DFT results

Task: estimate the HSE06 result for BaAgP(11-20) surface (P63/mmc, No. 194) (6.6 Å film).
Answer: E_vac − E_CBM 3.18 eV

Q: What does TASK give for rock-salt strontium monosulfide(110) surface (8.4 Å film)?
A: The IP is 4.22 eV.

Q: What does HSE06 give for a neutral Pd-site vacancy (site 1 of 4) in Pd7In3 (C2/m, No. 12) (30-atom cell, Pd-rich) (remark: doubtful: it includes the strain energy of another functional's geometry)?
A: The E_f is 1.48 eV.

Task: estimate the r2SCAN+rVV10+SOC result for V3Rh2Pt(110) surface (P4/mmm, No. 123) (3.8 Å film).
Answer: work function φ 4.65 eV

Q: What does PBEsol+DMFT give for RhNi3(0001) surface (P63/mmc, No. 194) (4.1 Å film)?
A: The largest long-lived d-shell local moment in the paramagnetic state is 0.450 μB, the max. d-shell μ_inst is 1.235 μB and the quasi-particle mass in units of the bare band mass is 2.322.

Q: What does HSE06 give for Ir replacing Si in SrSiO3 (strontium metasilicate) (Pm-3m, No. 221) (1 in 8)?
A: The calculated largest energy gap near the Fermi level is 2.548 eV and the total spin magnetic moment of the cell is 1 μB.

Task: estimate the TM result for LaY4Se5 (R-3m, No. 166) (remark: doubtful: it includes the strain energy of another functional's geometry).
Answer: formation energy per atom -1.92 eV/atom

Task: estimate the r2SCAN+D3(BJ) result for Li3CuCl4(11-20) surface (R3m, No. 160) (7.6 Å film).
Answer: E_vac − E_CBM 2.14 eV

Q: What does WC give for Sr2NH (strontium nitride hydride) (R-3m, No. 166) (remark: doubtful: it includes the strain energy of another functional's geometry)?
A: The formation energy per atom is -0.72 eV/atom.

Q: What does r2SCAN+SOC give for B replacing C (next to 3 Nb and 3 W) in Ta3Nb3W2C4 (P3m1, No. 156) (1 in 16) (remark: doubtful: it includes the strain energy of another functional's geometry)?
A: The ΔE_sub is 0.10 eV.

Task: estimate the PBEsol result for YbBr2 (ytterbium dibromide) (Pnnm, No. 58).
Answer: average volume per atom 30.7 Å³ per atom
As measured, YbBr2 (Pnnm) has a volume of 33.46 Å³/atom (diffraction).

Task: estimate the r2SCAN result for NdIrP (I41md, No. 109).
Answer: average volume per atom 19.7 Å³ per atom